ordered PbZr$_{0.5}$Ti$_{0.5}$O$_3$ (space group R3m) by GW (G0W0@PBE) → calculated smallest direct gap 3.880 eV
Lu$_2$S$_3$ (space group R-3c), +2% uniaxial strain along [11-20], other dimensions held by PBEsol → calculated smallest direct gap 2.608 eV
HfTi$_2$SiO$_8$ (space group Pmmm), at 5 GPa by B3LYP → calculated smallest direct gap 3.165 eV
rutile SnO2 (space group P42/mnm), -2% uniaxial strain along [001] by PBE0@PBE → calculated smallest direct gap 3.576 eV; vs experimental value: unstrained SnO2 (rutile, P42/mnm): band gap = 3.8 eV (powder, UV-vis-NIR diffuse reflectance)